Calculated properties

At the r²SCAN level, a (10-10)-oriented surface of Co3 Ge1 Y2 [P6_3/mmc] (film thickness 4.5 Å) shows a computed band gap of 0.00 eV.

According to LDA, the (11-20) surface of BaSrCu2Si2 [P-3m1] (8.2 Å film) has a computed band gap of 0.00 eV.

At the HSE06 level, a (010)-oriented surface of Pd1 Pt4 Zr1 [Cmcm] (film thickness 11.9 Å) shows a computed band gap of 0.00 eV.

According to HSE06, the (100) surface of RuB [Immm] (7.2 Å film) has a computed band gap of 0.00 eV.

At the HSE06 level, a (101)-oriented surface of Al4 Ge1 Pt1 [P4/mmm] (film thickness 6.9 Å) shows a computed band gap of 0.00 eV.

At the HSE06 level, a (101)-oriented surface of La4 Sc1 [I4/mmm] (film thickness 10.7 Å) shows a computed band gap of 0.00 eV.

According to HSE06+D3, MoSSe [Pnnm] has a computed band gap of 1.47 eV. As measured, MoSSe (P3m1) has an optical gap of 1.68 eV (film, 1 layer, photoluminescence).

At the vdW-DF2 level, the (010) surface of BaVSn2F8 [P-1] (11.0 Å film) shows a computed band gap of 0.55 eV.

According to HSE06, the (010) surface of Ba3Ag2Sn2 [C2/m] (7.4 Å film) has a computed band gap of 0.00 eV.

According to HISS, a free-standing 2D crystal of Cl1 Sb1 Se1 [C2/m] (4-layer) has a computed band gap of 1.85 eV.

According to HSE06, a (100)-oriented surface of N5 Sn2 Ti3 [C2/m] (film thickness 5.0 Å) has a computed band gap of 0.00 eV.

According to HSEsol+SOC, a (010)-oriented surface of Cu1 Nb1 Sn1 [Pnma] (film thickness 5.8 Å) has a computed band gap of 0.00 eV.

At the HSE06 level, a (110) surface slab of Ca2 In3 Pd2 (thickness ≈ 8 Å, indices referred to the ordered cell, Sr substituted for the outermost Ca) shows a computed band gap of 0.00 eV.

At the HISS level, a (100)-oriented surface of ordered Cd0.2Hg0.6Zn0.2Se [Imm2] (film thickness 8.5 Å) shows a computed band gap of 1.81 eV.

At the HSE06 level, a (11-20)-oriented surface of sodium sulfhydrate [R3m] (film thickness 6.6 Å) shows a computed band gap of 4.09 eV.

According to r²SCAN, a (100)-oriented surface of Sb1 Sc1 Te1 [I4/mmm] (film thickness 10.3 Å) has a computed band gap of 0.00 eV.

According to rVV10, Ge1 O4 Sn2 Zn1 [Pm] has a computed band gap of 0.71 eV.

According to rSCAN, As1 Na1 S2 [C2/c] has a computed band gap of 1.58 eV. Measurements on As1 Na1 S2 (P21/c) find a band gap of 2.23 eV.

At the DD-r2SCANH level, NaLiTeF6 [P312] shows a computed band gap of 7.00 eV.

According to vdW-DF2, a (10-11)-oriented surface of Ni3 Pd2 [R-3m] (film thickness 4.5 Å) has a computed band gap of 0.00 eV.

According to HSE06, Ag2InSe2S [Cc] has a computed band gap of 0.00 eV.

At the r²SCAN level, La1 Rh1 Sb2 [P4/nmm] shows a computed band gap of 0.00 eV.

According to PBEsol, Nb4 Pd3 Pt9 [Cm] has a computed band gap of 0.00 eV.

According to RS-DDH, Nb1 O5 Ta1 [Cm] has a computed band gap of 5.14 eV.

At the HSE06+D3(BJ) level, a sheet of AgCuS6 [C2/m] (2 layers) shows a computed band gap of 0.00 eV.

According to PBEsol, a (10-10)-oriented surface of C1 N2 Nb2 Zr1 [P-3m1] (film thickness 10.9 Å) has a computed band gap of 0.00 eV.

At the r²SCAN level, the (100) surface of KLiS [P4/nmm] (17.1 Å film) shows a computed band gap of 3.09 eV.

According to r2SCAN+rVV10, Co2 Ni1 Y3 [P4/mmm] has a computed band gap of 0.00 eV.

At the HSE06 level, a (0001) film of Co3Zn2Ge2 (about 13 Å thick (on the ordered crystal's own axes)) shows a computed band gap of 0.00 eV.

At the HISS level, the (100) surface of YHf2Zr3N6 [C2/m] (20.6 Å film) shows a computed band gap of 0.00 eV.

According to r2SCAN+D3(BJ), a (100)-oriented surface of As1 Cs1 K2 O4 [I-42m] (film thickness 15.9 Å) has a computed band gap of 3.77 eV.

According to r²SCAN, a (101)-oriented surface of Nb5 Te4 [I4/m] (film thickness 13.7 Å) has a computed band gap of 0.00 eV.